Simulation summary

| Compound | Symmetry | Case | Functional | Result | lab value |
|---|---|---|---|---|---|
| K2CdF2Cl2 | P4/mmm, no. 123 | - | DFT (LDA) | computed lowest direct bandgap 3.804 eV | - |
| CuAl | Pm-3m, no. 221 | fixed NiAl cell | DFT-PBE | density of states N(E) averaged over approximately EF ± 0.2 eV 0.290 states/eV per atom; average band velocity magnitude at EF 8.807 10⁵ m/s; c11 171.2 GPa; c12 183.6 GPa; c44 79.84 GPa | - |
| AgF2 | P4_2/mnm, no. 136 | - | r2SCAN+rVV10 | computed VBM–CBM gap 0.00 eV | AgF2 (alpha-AgF2, Pbca): band gap 2.2 eV (ceramic, spectroscopic ellipsometry) |
| ordered Ta0.2Nb0.8P | C2/m, no. 12 | - | optB88-vdW | V/N 16.6 Å^3/atom | - |
| GaAl5N3As3 | P3m1 | - | DFT-PBEsol | V/N 15.9 Å^3/atom | - |
| WN | P6_3mc, no. 186 | ε_[0001] = +1%, uniaxial | DFT-PBEsol | V/N 10.0 Å^3/atom | unstrained WN (P-6m2): volume 10.23 Å³/atom (diffraction) |
| Sn2Pb4C3Ge3 | P3m1, no. 156 | - | DFT-PBE | E_form 0.79 eV per atom | - |
| matlockite (PbFCl) | P4/nmm, no. 129 | - | WC | V/N 19.7 Å^3/atom | volume 20.31 Å³/atom (diffraction) |